formula, space group, system, measured, method, remark, result
B1 In2 Sb3, Imm2, uniaxial [001] strain of -2.4%, -, PET-MAD-S 1.6 (machine-learned potential), -, strain energy per atom 2.851 meV per atom; uniaxial stress (tension positive) -1.356 GPa
hcp Pd, P63/mmc, -, Pd (Fm-3m): volume 14.75 Å³/atom (diffraction), GFN1-xTB (tight binding), -, volume 15.9 Å^3/atom
ordered W0.5Mo0.5O3, P4/mmm, -, -, PBEsol, doubtful, DOS within ~0.2 eV of EF 0.094 states/eV per atom
ordered Cd0.5Zn0.5O, P3m1, -, -, PBEsol, -, volume 14.0 Å^3/atom
zinc-blende boron phosphide, F-43m, -, "BP (F-43m): smallest direct gap 4.25 eV (film, photo- and electroreflectance)", r2SCAN, -, theoretical minimum direct band gap 3.602 eV
niobium vanadium phosphide NbVP2, Imm2, -, -, PBE, -, enthalpy of formation -0.92 eV/atom
tin zirconium fluoride SnZrF6, -, "2D sheet, strained -1% along both in-plane axes", -, HSE06@PBE, -, ionization energy 7.75 eV
Cd2V2O7 (cadmium pyrovanadate), C2/m, -3.6% biaxial strain parallel to (001), -, GW (G0W0 from PBE), -, theoretical minimum direct band gap 4.270 eV